First-principles data

With DFT-r2SCAN, we obtain for MnFe2Pt (I4/mmm) (remark: not the ground state) a volume per atom of 14 Å³/atom.
With DFT-PBEsol, we obtain for CaIn2SnO6 (#146) (3 GPa) a volume per atom of 13 Å³/atom.
Calculations on MgIrZn2 (#119) with DFT (LDA) yield a volume per atom of 14 Å³/atom.
With DFT-PBEsol, we obtain for Sc2ZrInN (P4/mmm) a volume per atom of 17 Å³/atom.
With DFT-PBEsol, we obtain for SrMgAu2 (#123) a volume per atom of 22 Å³/atom.
With WC, we obtain for KNa2P (#59) a volume per atom of 28 Å³/atom.
Calculations on YSc2InN4 (#119) (biaxial ε_∥ = -0.8%, (001) plane) with DFT-r2SCAN yield a volume per atom of 12 Å³/atom.
Calculations on LaPd2In (#166) with PET-OMAD-S (machine-learned potential) yield a volume per atom of 22 Å³/atom. When LaPd2In (P63/mmc) is measured, the volume is 21.84 Å³/atom (293 K, diffraction).
With SG4, we obtain for AgInSb (#69) a volume per atom of 23 Å³/atom.
With DFT-PBEsol, we obtain for Zr2TiSiO8 (#21) a volume per atom of 12 Å³/atom.
Calculations on In3AlP3N (Pmm2) with DFT-r2SCAN yield a volume per atom of 21 Å³/atom.
With PET-OMAD-S (machine-learned potential), we obtain for Mg5ZnS2Te4 (#156) a volume per atom of 29 Å³/atom.